MnBi2Te4 in R-3m, -1.5% biaxial strain in the (0001) plane by rev-vdW-DF2 => atomic volume 31 Å³/atom [measured: unstrained MnBi2Te4 (R-3m): volume = 31.69 Å³/atom (diffraction)]
Ga3AlN2As2 in Cmm2, -1% biaxial strain in the (001) plane by GGA-PBEsol => atomic volume 16 Å³/atom
TiSeTe in P-3m1, #164, -2% biaxial strain parallel to (0001) by LDA => atomic volume 23 Å³/atom
half-Heusler YNiSb by r²SCAN => atomic volume 21 Å³/atom [measured: volume = 20.96 Å³/atom (diffraction)]
LaAlO3 in C2/m by GGA-PBE => atomic volume 14 Å³/atom [measured: LaAlO3 (Pm-3m): volume = 11.11 Å³/atom (diffraction)]
Zr2SiN4 in Imma by MACE-MPA-0 (machine-learned potential) => atomic volume 12 Å³/atom
Pt3NiSi4 in Pm, -1.5% biaxial strain in the (001) plane by MACE-MPA-0 (machine-learned potential) => atomic volume 14 Å³/atom
HfTi$_{2}$RuO$_{8}$ in Pm, #6 by MACE-MPA-0 (machine-learned potential) => atomic volume 11 Å³/atom
HfZrW$_{2}$Mo$_{2}$ in Imm2, #44 by PET-MAD-S 1.6 (machine-learned potential) => atomic volume 18 Å³/atom
IrMoO$_{5}$ in Amm2, #38, +2.4% biaxial strain parallel to (001) by r²SCAN => atomic volume 14 Å³/atom
GdYGe$_{2}$ in Amm2, #38, -0.5% biaxial strain parallel to (100) by GGA-PBEsol => atomic volume 22 Å³/atom
VW$_{2}$Si$_{6}$ in Fmmm, #69 by GGA-PBE => atomic volume 13 Å³/atom
CuAu-ordered GaAs$_{0.5}$Sb$_{0.5}$ in P-4m2, #115 by PET-OMAD-S+D3(BJ) (machine-learned potential) => atomic volume 25 Å³/atom
GeSi2N4 in Pm by LDA => atomic volume 11 Å³/atom
AlAgTe$_{2}$ in P-42$_{1}$m, #113 by LDA => atomic volume 25 Å³/atom [measured: AlAgTe2 (I-42d): volume = 29.31 Å³/atom (diffraction)]
LaTiNO2 in Pmma by GGA-PBE => atomic volume 13 Å³/atom
ordered Ta$_{0.5}$Nb$_{0.5}$O$_{2}$ in Pmmm, #47 by PET-OMat-S (machine-learned potential) => atomic volume 12 Å³/atom
ZnSnO3 in C2/m, at 3 GPa by PET-MAD-S 1.6 (machine-learned potential) => atomic volume 12 Å³/atom
Ga4N2PAs in I-42m, +1% biaxial strain in the (110) plane by GGA-PBEsol => atomic volume 16 Å³/atom
cubic perovskite strontium stannate, uniaxially strained by +2% along [111] by rigid-ion Morse (force field) => atomic volume 14 Å³/atom [measured: unstrained SrSnO3 (Pnma): volume = 13.07 Å³/atom (diffraction)]
ordered Mg$_{0.5}$Zn$_{2.5}$As$_{2}$ in P-42m, #111 by PET-OMAD-S (machine-learned potential) => atomic volume 20 Å³/atom
rock-salt tantalum carbide in Fm-3m, #225, uniaxially strained by -2% along [111] by GGA-PBE => atomic volume 11 Å³/atom [measured: unstrained TaC (Fm-3m): volume = 11.04 Å³/atom (diffraction)]
NiZnGa$_{4}$ in C2/m, #12, -0.75% biaxial strain parallel to (001) by MACE-MPA-0 (machine-learned potential) => atomic volume 17 Å³/atom
ZrSi$_{3}$C$_{4}$ in P3m1, #156 by SevenNet-0 (machine-learned potential) => atomic volume 12 Å³/atom
Na2TaNbO6 in R3 by SevenNet-0 (machine-learned potential) => atomic volume 12 Å³/atom
MnBN$_{2}$ in P-6m2, #187 by LDA => atomic volume 11 Å³/atom
Ti2WVSi4 in Pmmm by GGA-PBEsol => atomic volume 14 Å³/atom
Zn$_{2}$NCl in R3m, #160, +2% biaxial strain parallel to (0001) by PBE+D3 => atomic volume 17 Å³/atom
mohite (dicopper tin trisulfide), +1.6% biaxial strain parallel to (100) by GGA-PBEsol => atomic volume 20 Å³/atom [measured: unstrained Cu2SnS3 (Cc): volume = 20.06 Å³/atom (293 K, diffraction)]
Ca2FeMoO6 in P21/c, +1.5% biaxial strain in the (010) plane by GGA-PBEsol (remark: doubtful) => atomic volume 11 Å³/atom [measured: unstrained Ca2FeMoO6 (P21/c): volume = 11.52 Å³/atom (diffraction)]
ZrHfSiO$_{6}$ in P2, #3, uniaxially strained by +4.5% along [010] by CHGNet 0.3.0+D3(BJ) (machine-learned potential) => atomic volume 21 Å³/atom
O1-nickel dioxide in P-3m1, #164, -0.75% biaxial strain parallel to (0001) by PET-OMAD-S+D3(BJ) (machine-learned potential) => atomic volume 10 Å³/atom